Calculated properties

Calculations on orthorhombic Ca4AgSnN2 [Amm2, #38] (+2.4% strain applied along the [001] axis) with r²SCAN yield a maximum distance from Ca to its first-shell neighbors of 2.510 Å and a strain averaged over the two transverse directions of -0.521 %.

Calculations on monoclinic ordered Ge0.2Si0.8C [Cm, #8] (with the lattice vectors of SnSi4C5) with WC yield a computed bandgap energy of 1.3 eV.

With HSE, we obtain for Cs4HfO4 [C2/m] a computed bandgap energy of 2.0 eV.

With LDA, we obtain for orthorhombic HgScAu [Cmcm, #63] (remark: doubtful: it includes the strain energy of another functional's geometry) a ΔHf of -0.7 eV atom⁻¹.

With GW (G₀W₀@r²SCAN), we obtain for tetragonal AlHfTaO6 [P42nm, #102] a computed bandgap energy of 4.6 eV.

Calculations on MgY2Ni4Si3 [P-4m2] (+1.5% biaxial strain in the (110) plane) with HSE yield a density of states N(E) averaged over approximately EF ± 0.2 eV of 0.403 states/eV per atom.

With r²SCAN, we obtain for orthorhombic Ti2W3O12 [Pbcn, #60] a net magnetic moment μ of 0.1 μB per atom.

With r²SCAN, we obtain for orthorhombic scandium(III) sulfide [Fddd, #70] (+1.6% strain applied along the [001] axis) a computed bandgap energy of 1.3 eV. When unstrained Sc2S3 (Fddd) is measured, the band gap is 2.8 eV.

With r²SCAN, we obtain for famatinite-type Cu3SbSe4 an average volume per atom of 23 Å3/atom. Measurements on it find a volume of 22.59 Å³/atom (diffraction).

Calculations on cubic AuCu7 [Fm-3m, #225] with LDA yield an average volume per atom of 12 Å3/atom.

Calculations on trigonal Ga4NP2As [P3m1, #156] (P3m1 configuration, 40% heteroatomic pairs) with GFN1-xTB (tight binding) yield a relative energy vs. the P3m1 ordering with 20% heteroatomic pairs of 5.120 meV per atom.

With r²SCAN+D3(BJ), we obtain for InGaS3 [Cmc21] (-1% uniaxial strain along [001]) a harmonic mean of the directional hole effective masses of 0.811 m_0, a strain energy per atom of 0.870 meV per atom and a σ (uniaxial, tension positive) of -1.201 GPa.

Calculations on cubic SrVS3 [Pm-3m, #221] (with the lattice vectors of SrSiS3) with TM yield a net magnetic moment μ of 0.2 μB per atom.

Calculations on MgSnCl6 [R-3] with HSE yield a computed direct band gap of 3.724 eV, a polycrystalline shear modulus in the Voigt-Reuss-Hill approximation of 18.73 GPa, a polycrystalline Young's modulus (Hill) of 45.00 GPa, a c11 of 42.69 GPa, a c12 of 6.48 GPa and a c13 of 18.74 GPa.

With PET-MAD-S 1.6 (machine-learned potential), we obtain for tetragonal Ca2HFBr2 [P-4m2, #115] (remark: doubtful: it relaxed to a cell whose proportions differ from the given one's by over 8%) a polycrystalline shear modulus in the Voigt-Reuss-Hill approximation of 20.42 GPa, a polycrystalline Young's modulus (Hill) of 49.78 GPa, a c11 of 86.65 GPa, a c12 of 15.22 GPa, a c13 of 20.07 GPa and a c33 of 25.45 GPa.

With rev-vdW-DF2, we obtain for monoclinic HfVS4 [C2/m, #12] a net magnetic moment μ of 0.2 μB per atom.

With vdW-DF3-opt1, we obtain for cubic WGaCl6 [F-43m, #216] a ΔHf of -1.0 eV atom⁻¹.

With LDA, we obtain for Ag2Co5Cu [Cmmm] a K_MCA (> 0 for an easy axis) of 1.206 MJ/m³, an orbital moment m_orb of the most strongly magnetic element of 0.107 μ_B, a polycrystalline Poisson's ratio ν (Hill average) of 0.345, a longitudinal sound speed in the polycrystalline material of 5.457 km s⁻¹, a polycrystalline transverse sound velocity of 2.656 km s⁻¹ and a θD from elastic constants of 391.6 K.

With BEEF-vdW, we obtain for Mn2Ag3 [I4/mmm] (remark: not the ground state; doubtful: it includes the strain energy of another functional's geometry) a ΔHf of 0.2 eV atom⁻¹.

With r²SCAN, we obtain for rhombohedral Au2AlGaO4 [R-3m, #166] a bulk modulus B0 of 187 GPa.

Calculations on monoclinic Hf3Ti5C4S2O2 [Pm, #6] with r²SCAN (remark: doubtful: it includes the strain energy of another functional's geometry) yield a ΔHf of -1.6 eV atom⁻¹.

Calculations on NiGeO3 [R32] (R32 order with 75% unlike pairs) with r²SCAN+rVV10 yield a net magnetic moment μ of 0.4 μB per atom.

With PET-OMat-S (machine-learned potential), we obtain for rhombohedral sodium bismuth sulfide [R3m, #160] a c44 of 5.61 GPa, a polycrystalline Poisson's ratio ν (Hill average) of 0.336, a longitudinal sound speed in the polycrystalline material of 3.445 km s⁻¹, a polycrystalline transverse sound velocity of 1.714 km s⁻¹ and a θD from elastic constants of 195.9 K.

With r²SCAN, we obtain for cubic Ca6AlSnO2 [Fm-3m, #225] (under biaxial strain of -1.5% in the (001) plane) a density of states N(E) averaged over approximately EF ± 0.2 eV of 0.512 states/eV per atom, a strain energy per atom of 3.256 meV per atom and an average in-plane stress (σxx + σyy)/2 (tensile > 0) of -1.514 GPa.

With r²SCAN+D3(BJ), we obtain for trigonal InSnO3 [P-31m, #162] a harmonic mean of the directional hole effective masses of 0.824 m_0.

With HSE, we obtain for Y2Mn2Ga2B [C2/m] (+1% biaxial strain in the (100) plane) an average volume per atom of 17 Å3/atom.

With PET-OMAD-S (machine-learned potential), we obtain for CrB-type scandium monosilicide an average volume per atom of 18 Å3/atom.

Calculations on C15 PuPt2 with optB86b-vdW yield a density of states N(E) averaged over approximately EF ± 0.2 eV of 2.618 states/eV per atom, a near-EF spin polarization of 85.93 % and a maximum spin magnetic moment on a single atom of 5.129 μ_B.

Calculations on rhombohedral ZnSc2SnO6 [R3, #146] (with the lattice vectors of ZnIn2SnO6) with LDA yield a conduction-band effective mass of 0.42 m_0.

With LDA, we obtain for R-Nb2O5 [C2/m] (+2.4% uniaxial strain along [001]) (remark: doubtful) a harmonic mean of the directional hole effective masses of 1.970 m_0.

Calculations on cubic VCu3 [Pm-3m, #221] with r²SCAN yield a bulk modulus B0 of 143 GPa.

With LDA, we obtain for Ca2MgCu4Ga3 [P-4m2] (remark: doubtful: it includes the strain energy of another functional's geometry) a ΔHf of -0.3 eV atom⁻¹.